With LDA, we obtain for MnP-type molybdenum monoarsenide (under +6.75% shear between [001] and [010]) an electronic DOS in a window of about ±0.2 eV centered on the Fermi energy of 0.601 states/eV per atom.

Calculations on pyrite-type zinc peroxide (uniaxially strained by +1.5% along [111]) with LDA yield a calculated Eg of 2.31 eV. When ZnO2 (Pa-3) is measured, the band gap is 4.6 eV (nanostructure, optical absorption).

Calculations on TiO (titanium monoxide) (F-43m, #216) with MACE-MPA-0 (machine-learned potential) (remark: doubtful: the cell is unstable against strain in DFT) yield a B0 of 206 GPa.

Calculations on GaAl3N3Sb (Cm, #8) with r2SCAN+SOC yield an electronic DOS in a window of about ±0.2 eV centered on the Fermi energy of 0.264 states/eV per atom.

With HSE06, we obtain for Au3Mg4 (I4/mmm) an electronic DOS in a window of about ±0.2 eV centered on the Fermi energy of 0.269 states/eV per atom.

With PBEsol, we obtain for Y5AgIn4 (P4/mmm) an average volume per atom of 24.8 Å3/atom.

Calculations on Lu3O4At (P4/mmm) with PBEsol yield a calculated Eg of 1.19 eV.

Calculations on Ba2ZnAl (Imm2, #44) with LDA yield a mean carrier speed at the Fermi energy of 3.488 10⁵ m/s.

With B3PW91, we obtain for BeCu2GeS4 (C2, #5) a calculated Eg of 2.70 eV.

With MS1, we obtain for KAgH3 (I4/mmm, #139) a calculated direct gap Eg,dir of 0.938 eV.

With r2SCAN+rVV10, we obtain for hcp iron (uniaxially strained by +1% along [1-100]) an electronic DOS in a window of about ±0.2 eV centered on the Fermi energy of 1.131 states/eV per atom, a mean carrier speed at the Fermi energy of 3.771 10⁵ m/s, a ΔE vs. the undeformed cell of 1.551 meV per atom and a uniaxial normal stress (compression negative) of 5.069 GPa.

With r2SCAN, we obtain for La2Ni2SnSiAs2 (P4mm, #99) ((001) in-plane biaxial strain of +0.5%) an average volume per atom of 21.8 Å3/atom.

With SCAN, we obtain for AgCu3 (Pmmn, #59) an electronic DOS in a window of about ±0.2 eV centered on the Fermi energy of 0.288 states/eV per atom.

Calculations on Cu3AgTiTe4 (I222, #23) ((001) in-plane biaxial strain of -0.8%) with ωB97X yield a calculated direct gap Eg,dir of 5.765 eV.

Calculations on Au2MgSiS3Se (Cm, #8) with r2SCAN yield an average distance from the Mg site to its 3 nearest neighbors of 2.516 Å.

With MACE-MPA-0 (machine-learned potential), we obtain for Mo4CrAlN2 (P-6m2, #187) (remark: doubtful: it relaxed to a cell whose proportions differ from the given one's by over 8%) an E_form of -0.05 eV per atom.

Calculations on CI3F (Pnma, #62) with HSE06+D3(BJ) (remark: doubtful) yield an electron band mass of 1.90 m_e.

Calculations on SiN (silicon mononitride) (Pnnm, #58) (external pressure of 8 GPa) with PBEsol yield a polycrystalline transverse sound velocity of 5.266 km s⁻¹ and a θD from elastic constants of 761.9 K.

With PBEsol, we obtain for Zr2MoC2 (P4/mbm) an average volume per atom of 12.6 Å3/atom.

Calculations on Ti2Co4GeAl (P4/mmm, #123) with PBEsol+DMFT yield a calculated Eg of 0.00 eV.

Calculations on SrCl2 (strontium chloride) (Pnnm, #58) with PBEsol yield a mean high-frequency relative permittivity of 2.656 and a directionally averaged long-wavelength refractive index of 1.630. Experiment gives SrCl2 (Fm-3m) a refractive index of 1.65 (at 589 nm). Experiment gives SrCl2 (fluorite, Fm-3m) an electronic permittivity of 2.72 (low temperature).

With LDA, we obtain for Al3AsS3 (Cm, #8) a directionally averaged hole effective mass (harmonic mean) of 0.629 m_e.

Calculations on URuB4 (Cmmm) (+1% uniaxial strain along [001]) with r2SCAN+rVV10 yield an average volume per atom of 10.0 Å3/atom.

With EV93, we obtain for Pb2CdSnS4 (Imm2, #44) an electronic DOS in a window of about ±0.4 eV centered on the Fermi energy of 0.036 states/eV per atom.

Calculations on ScIn3N4 (Pm-3m) with HSE06 yield a calculated Eg of 1.12 eV.

With GFN1-xTB (tight binding), we obtain for SnSi5C6 (R3, #146) (uniaxially strained by -1% along [0001]) a calculated Eg of 2.90 eV.

With r2SCAN, we obtain for W2Pt3 (I4/mmm) an E_form of -0.23 eV per atom.

With PET-OMat-S+D3(BJ) (machine-learned potential), we obtain for LiBGeS4 (C2, #5) an E_form of -0.59 eV per atom.

With r2SCAN, we obtain for ZrPt5Ag2 (I4/mmm, #139) a density ρ of 16.35 g cm⁻³, an average distance from each atom to its closest neighbor of 2.816 Å, a lattice parameter along the a axis of 4.039 Å, a unit-cell edge length c of 15.97 Å and an average distance from the Ag site to its 12 nearest neighbors of 2.870 Å.

With PBEsol, we obtain for Zn2MnWO6 (P21/c) a calculated Eg of 0.00 eV.

Calculations on CsPbBr3 (cesium lead bromide) (Cmcm, #63) (uniaxially strained by -2% along [100]) with HSE06 yield a calculated direct gap Eg,dir of 3.779 eV, a ΔE vs. the undeformed cell of 0.933 meV per atom and a uniaxial normal stress (compression negative) of -0.436 GPa.

With TM, we obtain for Al5InP2As4 (P3m1, #156) (uniaxially strained by +2% along [1-100]) a directionally averaged hole effective mass (harmonic mean) of 0.307 m_e and a uniaxial normal stress (compression negative) of 2.086 GPa.